When SrNb2O6 (strontium metaniobate) (P63/m) is calculated with HSE, the calculated E_gap is 5.42 eV. In experiments on SrNb2O6 (P21/c), the band gap is 4.18 eV (powder, UV-vis diffuse reflectance absorption edge).
We ran r²SCAN on EuBeCl4 (I41/amd) and found that its calculated E_gap is 2.43 eV.
We ran HSE on Ba2RuH6 (Fm-3m) and found that its calculated E_gap is 3.20 eV.
When K2V2HCl5 (Amm2) is calculated with HSE, the calculated E_gap is 4.28 eV.
We ran HSE on La2CeO5 (Pbam) and found that its calculated E_gap is 3.71 eV.
When Na2LaBiTe4 (C2) is calculated with HSE, the calculated E_gap is 1.31 eV.
We ran GGA-PBE on Tc2N (Pnnm) (no spin) and found that its calculated E_gap is 0.00 eV.
We ran r2SCAN+U on LaFeMoO6 (C2/m) and found that its calculated E_gap is 2.08 eV.
When Ba2CeF8 (I4/mmm) is calculated with HSE, the calculated E_gap is 4.81 eV.
When MoH2S2 (P-6m2) is calculated with GW (G0W0@r2SCAN), the calculated E_gap is 2.12 eV.
We ran r2SCAN+rVV10 on Cs2K2AuSb (P-6m2) and found that its calculated E_gap is 0.92 eV.
When CdFeF4 (I41/amd) is calculated with r²SCAN, the calculated E_gap is 0.54 eV.
We ran HSE on alpha-mercurous molybdate and found that its calculated E_gap is 2.66 eV.
When Ba2ThAs2 (R-3m) is calculated with r2SCAN+rVV10, the calculated E_gap is 0.00 eV.
When NaNiO2 (Imma) is calculated with r2SCAN+U, the calculated E_gap is 0.00 eV.
When YCu3Se3 (R-3) is calculated with DD-r2SCANH with spin-orbit coupling, the calculated E_gap is 1.87 eV. When YCu3Se3 (trigonal, P-3) is measured, the band gap is 0.88 eV (thermal gap from conductivity).